DFT results

Q: What does AM05 give for delta-gallium oxide?
A: The calculated Eg^dir is 2.280 eV.
In the lab, Ga2O3 (β, monoclinic, C2/m) shows a smallest direct gap of 4.76 eV.

Q: What does HSEsol give for alpha-quartz germanium dioxide (No. 154)?
A: The calculated VBM–CBM gap is 5.26 eV.
In experiments on it, the band gap is 6.6 eV (hexagonal, quartz type).

Task: estimate the MACE-MPA-0 (machine-learned potential) result for pyrochlore lutetium hafnate.
Answer: average volume per atom 12.7 Å³/atom

Q: What does PBE give for ordered In0.5Ga0.5Te (No. 23) (-3% biaxial strain parallel to (001))?
A: The energy relative to the unstrained structure is 8.706 meV per atom and the half-trace of the in-plane stress tensor (compression negative) is -1.541 GPa.

Task: estimate the PBEsol result for Mg2CrSO8 (No. 38).
Answer: heat of formation -2.14 eV atom⁻¹

Task: estimate the PBE result for CuIn4GaS8 (No. 216) (+2% biaxial strain parallel to (111)).
Answer: average volume per atom 22.4 Å³/atom

Q: What does PBEsol give for Pt2NiCuAl5 (P3m1) (at 1.5 GPa)?
A: The density of states within about 0.2 eV of the Fermi energy is 0.494 states/eV per atom.

Q: What does rSCAN give for RhNi2Cu (No. 65)?
A: The density of states within about 0.2 eV of the Fermi energy is 1.060 states/eV per atom, the average Fermi velocity is 3.044 10⁵ m/s and the highest spin moment of any atom is 0.546 μB.

Q: What does PW91 give for a nanosheet of ordered Hf0.5Ti0.5SSe (uniaxially strained by +1% along a shortest lattice vector)?
A: The electron affinity is 5.44 eV.

Task: estimate the PET-OMAD-S+D3(BJ) (machine-learned potential) result for TlGaSSe (P-6m2).
Answer: average volume per atom 24.4 Å³/atom

Q: What does WC give for FeO (iron(II) oxide) (No. 225) ((111)-plane biaxial strain: +2.4%, cell clamped out of plane)?
A: The density of states within about 0.2 eV of the Fermi energy is 0.666 states/eV per atom, the average Fermi velocity is 2.929 10⁵ m/s, the spin polarisation in the vicinity of the Fermi level is -98.61 % and the highest spin moment of any atom is 3.579 μB.
When FeO (Fm-3m) is measured, the ordered moment is 4.03 μB (for Fe, for the composition Fe₀.₉₉O, at 8 K, by neutron diffraction, on a powder).

Q: What does r2SCAN give for NaCl-type indium monotelluride (+1% biaxial strain parallel to (001))?
A: The frequency of the lowest Γ-point optical mode (negative values denote imaginary frequencies) is 69.17 cm^-1.